compound; symmetry; case; functional; remark; atomic volume [Å3/atom]; lab value
sodium hexachlorozirconate(IV) (Na2ZrCl6); I4/m; -; PET-MAD-S 1.6 (machine-learned potential); -; 27.2; -
osmium tetraoxide (OsO4); I-42m; pressure: 6 GPa; DFT-LDA; -; 11.9; OsO4 (C2) at ambient pressure: volume = 16.43 Å³/atom (diffraction)
Ga5Al3Sb8; Amm2; -; GGA-PBEsol; -; 28.8; -
hexagonal diamond (carbon); -; -; GGA-PBEsol; -; 5.6; volume = 5.66 Å³/atom (diffraction)
BaMgAlSn2; I-4m2; -; PET-MAD-S 1.6 (machine-learned potential); -; 28.3; -
Bi2S2BrI; Pmm2; -; rVV10; doubtful: it relaxed to a cell whose proportions differ from the given one's by over 8%; 33.2; -
wurtzite indium monobismuthide; -; -; r2SCAN meta-GGA; -; 38.6; InBi (P4/nmm): volume = 29.88 Å³/atom (diffraction)
MgCdSSe; P3m1; -; AM05; -; 25.7; -